Calculated properties

Crystal, Symmetry, Case, observed, Functional, Theoretical energy gap [eV]
SrPbZrTiO6, I-4, -, -, HSE06, 3.8
AlB₂N₃, Cm, -, -, GLLB-SC, 5.2
Mg2CdC3N6, C2/m, -, -, PBEsol, 2.8
3R-tungsten disulfide, R3m, "two-dimensional structure, 2-layer slab", "WS2 (R3m): optical gap = 2.12 eV (nanostructure, 1 layer, 12 K, reflection contrast)", HSE06, 2.0
C₅Nb₄, I4/m, -, -, PBE, 0.0
CFO₃RbSr, -, "slab cut parallel to the (112̄0) plane, thickness of about 8 Å, with substitution of the outermost O by S", -, HSE06@PBE, 4.2
Ga₂InN₆Sc₃, Cm, -, -, PBE, 1.3
(001) diamond cubic silicon surface, -, "H-passivated thin film, t = 4.1 Å", bulk Si (Fd-3m): band gap = 1.11 eV (300 K), HSE06@PBE, 3.1
(110) zinc-blende cadmium oxide surface, -, film 14.6 angstroms in thickness, CdO (Fm-3m): optical gap = 2.3 eV (undoped), HSE06, 1.4
AlInO₃, R3m, -, -, HSEsol, 3.5
(010) lead telluride surface, P6₃/mmc, film 15.5 angstroms in thickness, "bulk PbTe (rock salt, Fm-3m): band gap = 0.31 eV (300 K)", revTPSS, 0.5
MoS₂Se₂W, Cm, -, "MoS2Se2W (alloy, P63/mmc): optical gap = 1.74 eV (nanostructure, UV-Vis absorbance)", HSE06@PBE, 1.3